| Formula | Space group | System | Functional | Calculated smallest direct gap [eV] | lab value |
|---|---|---|---|---|---|
| zinc-blende AlP | F-43m | -1% uniaxial strain along [111] | GGA-PBEsol | 3.091 | unstrained AlP (F-43m): smallest direct gap 3.62 eV (experimental value from Madelung's handbook) |
| AgScO2 | #194 | - | DFT-LDA | 2.736 | - |
| tetragonal rutile SnO2 | - | +3% biaxial strain in the (001) plane, other dimensions held | mBJ | 2.341 | unstrained SnO2 (tetragonal, P42/mnm): band gap 3.6 eV |
| BeTe | #216 | - | GW (G0W0 from PBE) | 4.719 | smallest direct gap 4.1 eV (zinc blende, 300 K, optical reflection) |
| YRbS2 | #166 | -0.8% biaxial strain in the (0001) plane | GGA-PBEsol | 2.769 | - |
| AlBNP | P3m1 | +0.8% biaxial strain in the (0001) plane | HSE06@PBE | 2.135 | - |
| rocksalt CsBr | #225 | - | HSE06@PBE | 5.572 | CsBr (Pm-3m): band gap 7.3 eV |
| antifluorite Li2Se | - | - | GW (G0W0 from PBE) | 5.105 | - |
| w-BN | #186 | at 5 GPa | HSE06@PBE | 10.06 | BN (hexagonal (h-BN), P63/mmc): smallest direct gap 6.4 eV (film, 300 K, photocurrent spectroscopy) |
| tetragonal BaO2 | #139 | at 2.5 GPa | HSE06@PBE | 3.878 | - |
| half-Heusler SnCoTa | #216 | - | HSEsol | 1.954 | - |
| zinc-blende InP | F-43m | +3% uniaxial strain along [001] | SCAN | 0.854 | unstrained InP (zinc blende, F-43m): band gap 1.34 eV (300 K) |